Computed values

compound  space group  system  theory  remark  energy of formation [eV per atom]  experiment
Ag3Sn  Pm-3m  -  WC  -  0.0  Ag3Sn (Pmmn): formation enthalpy -16.8 kJ/mol (298 K)
Pd2Ni2GeSi3  Pm  -  PW91  -  -0.4  -
orthorhombic YSc2N3  Immm, orthorhombic  -  PBEsol  -  -2.0  -
tetragonal SrPd2BiP  I4mm, tetragonal  -  MS2  doubtful: it includes the strain energy of another functional's geometry  -0.6  -
BaAlGaO3Cl2  P-62c  -  AM05  doubtful: it includes the strain energy of another functional's geometry  -2.3  -
monoclinic LiAg3Al4O8  C2, monoclinic  -  PBEsol  -  -2.1  -
monoclinic BiVSe4  P21/m, monoclinic  P21 before optimization  LDA  -  -0.3  -
rhombohedral Ti2Ni2InP  R3m, rhombohedral  -  r²SCAN  -  -0.6  -
antifluorite dicalcium silicide  -  -  SevenNet-l3i5 (machine-learned potential)  -  -0.4  Ca2Si (Pnma): formation enthalpy -168 kJ/mol, or -0.5804 eV/atom (powder, 298 K, Knudsen effusion mass spectrometry and microbalance)
tetragonal Sr2BiNbO6  P4/mmm, tetragonal  -  SevenNet-0 (machine-learned potential)  -  -2.3  -
RuSi  Fm-3m  -  SCAN  -  0.1  RuSi (phase not stated): formation enthalpy -15.9 kcal/mol (298 K)
trigonal PdAu3Cu  P3m1, trigonal  -  PBE  -  0.2  -
tetragonal LiCuH2  I-42d, tetragonal  -  MACE-MPA-0 (machine-learned potential)  -  -0.2  -
cubic KLaHf2O6  Fm-3m, cubic  -  SevenNet-l3i5 (machine-learned potential)  -  -3.2  -
NaCl-type rubidium bromide  -  -  PET-OMAD-S (machine-learned potential)  -  -1.8  formation enthalpy -389.2 kJ/mol (298 K, thermochemical table)
DyMn6Ge6  P6/mmm  -  PBE  -  -0.3  -